DFT (LDA) gives a neutral Ca vacancy in CaCuP (P63/mmc) (24-atom cell, from the pure elements) a formation energy of 3.77 eV.
PBE+D3(BJ) predicts that Br substituting for Se (next to 3 Ga) in ordered In0.75Ga0.25Te0.5Se0.5 (P3m1) (1 in 8) has a lattice constant a of 4.142 Å, a lattice constant c of 16.89 Å, a mean distance from the doped site to its 3 nearest neighbours of 2.776 Å and a change in volume per atom of 1.029 %.
rev-vdW-DF2 predicts that BaMoO3 (Cmmm) (under +2% of biaxial strain in the (110) plane (on the ordered crystal's own axes)) has a density of states within about 0.4 eV of the Fermi level of 0.415 states/eV per atom.
DFT-PBEsol gives a neutral Ca-on-Fe antisite in CaFeP2O7 (P-1) (44-atom cell, from the pure elements) a formation energy of -5.10 eV.
WC gives the (110) rock-salt CsCl surface (Fm-3m) (17.5 Å film) a theoretical smallest direct gap of 4.657 eV. In the lab, bulk CsCl (Pm-3m) shows a band gap of 8.3 eV.
SevenNet-0 (machine-learned potential) predicts that the (110) InTiF4 surface (P-43m) (7.2 Å film) has a surface energy of 0.11 J/m².
r2SCAN+D3(BJ) gives Br substituting for Te in TlGaSeTe (R3m) (1 in 7) (remark: doubtful) a lattice constant c of 25.07 Å.
DFT-r2SCAN predicts that Ga substituting for Sn (site 3 of 4) in SnGe (P3m1) (1 in 16) (remark: doubtful) has a substitution energy of -0.19 eV.